{"compound": "roquesite (CuInS2)", "system": "P = 1.5 GPa", "method": "r2SCAN meta-GGA", "atomic volume [A^3/atom]": 20.8, "measured": "CuInS2 (I-42d) at ambient pressure: volume = 21.04 Å³/atom (diffraction)"}
{"compound": "Sr3CaLi2", "space_group": "No. 123", "method": "HSE06 hybrid DFT", "atomic volume [A^3/atom]": 43.1}
{"compound": "BeCd2ZnTe4", "space_group": "No. 160", "system": "under biaxial strain of +3% in the (0001) plane", "method": "MS0", "atomic volume [A^3/atom]": 31.2}
{"compound": "B3N2As", "space_group": "No. 156", "system": "P = 4 GPa", "method": "r2SCAN meta-GGA", "atomic volume [A^3/atom]": 8.2}
{"compound": "BaLaPd2Sb2", "space_group": "No. 164", "method": "HSE06 hybrid DFT", "atomic volume [A^3/atom]": 27.8}
{"compound": "Ag2In", "space_group": "No. 59", "method": "mBEEF", "atomic volume [A^3/atom]": 19.1}
{"compound": "AgPb2Br5", "space_group": "No. 15", "system": "P = 0.5 GPa", "method": "CHGNet 0.3.0 (machine-learned potential)", "remark": "doubtful: it relaxed to a cell whose proportions differ from the given one's by over 8%", "atomic volume [A^3/atom]": 30.8, "measured": "AgPb2Br5 (C2/c) at ambient pressure: volume = 29.22 Å³/atom (diffraction)"}
{"compound": "Cd2HgS2Se", "space_group": "No. 44", "method": "PET-OMAD-S (machine-learned potential)", "atomic volume [A^3/atom]": 26.0}
{"compound": "AlB2-type MnB2", "method": "DFT-LDA", "atomic volume [A^3/atom]": 7.2, "measured": "volume = 7.93 Å³/atom (diffraction)"}
{"compound": "Ba2LaAu", "space_group": "No. 123", "method": "r2SCAN meta-GGA", "atomic volume [A^3/atom]": 40.9}
{"compound": "BaLaF5", "space_group": "No. 15", "method": "DFT (PBEsol)", "atomic volume [A^3/atom]": 16.2}
{"compound": "Cd5STe4", "space_group": "No. 160", "method": "HSE06 hybrid DFT", "atomic volume [A^3/atom]": 33.3}